DFT results

VTaSc₂O₈ in I4̄, tetragonal by PBE0 -> calculated band gap E_g 4.78 eV
Pt₃SSe₅ in P3m1, trigonal, (0001) biaxial strain, ε = +3% by LDA+SOC -> calculated band gap E_g 0.00 eV
Ba2BiTaO6 in R-3, +2% biaxial strain in the (0001) plane, other dimensions held by HSE06@PBE -> calculated band gap E_g 3.72 eV [measured: Ba2BiTaO6 (R-3): band gap 3.2 eV (film, 40 nm, optical absorption)]
PtSeTe in P3m1, at 1.5 GPa by r2SCAN+rVV10 -> calculated band gap E_g 0.00 eV
V₂NbTaSi₄ in Pmmm, orthorhombic, at 2.5 gigapascals by PBE -> calculated band gap E_g 0.00 eV
Sn₄Ir₃Fe in R3, rhombohedral, (0001) biaxial strain, ε = +2.4% by RPBE (remark: not the ground state) -> calculated band gap E_g 0.00 eV
Mo₂SSe₃, two-dimensional (2D) nanosheet by LDA -> calculated band gap E_g 1.57 eV
AlAgSSe in R3m, rhombohedral, (0001) biaxial strain, ε = +3% by HSEsol -> calculated band gap E_g 0.16 eV